Simulation summary

1. PbPdRuZn in P4mm, No. 99, under biaxial strain of +1.6% in the (001) plane: DFT-LDA V/N 15.9 Å^3/atom
2. ordered WSe0.25S1.75 in Cm, No. 8, under biaxial strain of -1.2% in the (100) plane: PBE+D3(BJ) V/N 17.4 Å^3/atom
3. ordered W0.5Mo0.5O2 in P-6m2, No. 187, uniaxial [1-100] strain of +0.5%: PBE+D3(BJ) V/N 11.5 Å^3/atom
4. CoMnPd3Pt3 in P-4m2, No. 115, uniaxial [001] strain of -2.4%: PET-OMat-S (machine-learned potential) V/N 14.7 Å^3/atom
5. Ba2O6TiZr in P4/mmm, No. 123: GGA-PBEsol V/N 13.7 Å^3/atom
6. Al2O6ScY in P-3m1, No. 164: SevenNet-l3i5 (machine-learned potential) V/N 11.3 Å^3/atom
7. zinc-blende GaN in F-43m: PBE+D3(BJ) V/N 11.7 Å^3/atom; vs measured: GaN (P63mc): volume 11.52 Å³/atom (diffraction)
8. In2N3Sc in Cmc21, No. 36, uniaxial [001] strain of -0.5%: MACE-MPA-0 (machine-learned potential) V/N 15.6 Å^3/atom
9. Pt2Se6Zr in P-3m1, No. 164: GFN1-xTB (tight binding) (remark: doubtful: it relaxed to a cell whose proportions differ from the given one's by over 8%) V/N 20.2 Å^3/atom
10. MoSSe in P-6m2: GFN1-xTB (tight binding) (remark: doubtful: it relaxed to a cell whose proportions differ from the given one's by over 8%) V/N 19.0 Å^3/atom
11. ordered Zr0.75Ti0.25Si in Pm, No. 6, uniaxial [010] strain of -3%: r²SCAN V/N 16.8 Å^3/atom
12. ilmenite-type lithium metaarsenate: r²SCAN+D4 V/N 9.3 Å^3/atom; vs measured: volume 9.48 Å³/atom (diffraction)
13. NbO4Ti in I-4m2, No. 119: GGA-PBEsol V/N 12.1 Å^3/atom
14. HfTi7Si7Ge in Pm, +1.5% biaxial strain in the (001) plane: GGA-PBEsol V/N 15.3 Å^3/atom
15. C6Ta5 in P63/mcm, No. 193: GGA-PBE V/N 12.0 Å^3/atom
16. Ba4HfO12Ti2Zr in I4/mmm, No. 139, under biaxial strain of -0.5% in the (001) plane: PET-OMat-S (machine-learned potential) V/N 14.0 Å^3/atom
17. Co9Fe in P-6m2, No. 187, under 4.5 GPa pressure: EAM (force field) V/N 10.9 Å^3/atom
18. NiAs-type NiBi in P63/mmc, +1% uniaxial strain along [0001]: r²SCAN V/N 19.3 Å^3/atom
19. rock-salt tantalum(IV) carbide, under 3 GPa pressure: GGA-PBEsol V/N 10.9 Å^3/atom; vs measured: TaC (Fm-3m) at ambient pressure: volume 11.04 Å³/atom (diffraction)
20. AlB2N3 in P63mc, +0.5% biaxial strain in the (0001) plane: DFT-LDA V/N 7.3 Å^3/atom
21. GeO7SiY2 in Cm, No. 8, uniaxial [001] strain of +1%: MACE-MPA-0+D3(BJ) (machine-learned potential) V/N 13.8 Å^3/atom
22. CoMgO2 in Pmc21, No. 26, under biaxial strain of -2.25% in the (001) plane: rigid-ion Morse (force field) V/N 11.8 Å^3/atom
23. AgCl6K2Lu in Fm-3m, No. 225, under 4 GPa pressure: PBE+D3(BJ) V/N 25.7 Å^3/atom
24. ordered Sc0.75Al0.25N in P4/mmm, No. 123: PET-OMAD-S+D3(BJ) (machine-learned potential) V/N 10.3 Å^3/atom
25. Nb2AsP in Pc: r²SCAN V/N 16.7 Å^3/atom
26. CuO (copper monoxide) in P42/mmc, No. 131, under biaxial strain of +1.5% in the (001) plane: PET-OMat-S (machine-learned potential) V/N 11.3 Å^3/atom; vs measured: unstrained CuO (C2/c): volume 9.85 Å³/atom (diffraction)
27. Co2PdPt in P21/m, No. 11: GGA-PBEsol V/N 12.9 Å^3/atom
28. B4 magnesium monoxide, uniaxial [1-100] strain of -1.6%: rigid-ion Morse (force field) V/N 12.0 Å^3/atom; vs measured: unstrained MgO (Fm-3m): volume 9.34 Å³/atom (diffraction)
29. C3HfMoTa in P-3m1, No. 164, uniaxial [11-20] strain of -2.25%: GGA-PBEsol V/N 11.0 Å^3/atom
30. Ag3CuNi2Sn2 in P-4m2, No. 115, under biaxial strain of +0.8% in the (001) plane: BLYP (remark: doubtful: it relaxed to a cell whose proportions differ from the given one's by over 8%) V/N 17.5 Å^3/atom
31. AlC2Mn6Ni in P4/mmm, No. 123: r²SCAN (remark: doubtful) V/N 12.1 Å^3/atom
32. BiInN4Sc2 in P4/mmm, No. 123: PET-OMat-S (machine-learned potential) V/N 13.4 Å^3/atom